Calculated properties

AlFe3 (Fm-3m, No. 225), constrained to the Fe3Ga lattice by r2SCAN → density of states within about 0.2 eV of the Fermi level 0.955 states/eV per atom, mean Fermi velocity 3.026 10⁵ m/s, spin polarisation near the Fermi level -64.93 %, largest spin moment on one atom 2.615 μB; vs expt.: unstrained AlFe3 (Fm-3m): ordered moment 1.5 μB (for Fe)
AlBaGe (P-6m2, No. 187), (0001) biaxial strain, ε = +1.5% by PBE → volume 29 Å³/atom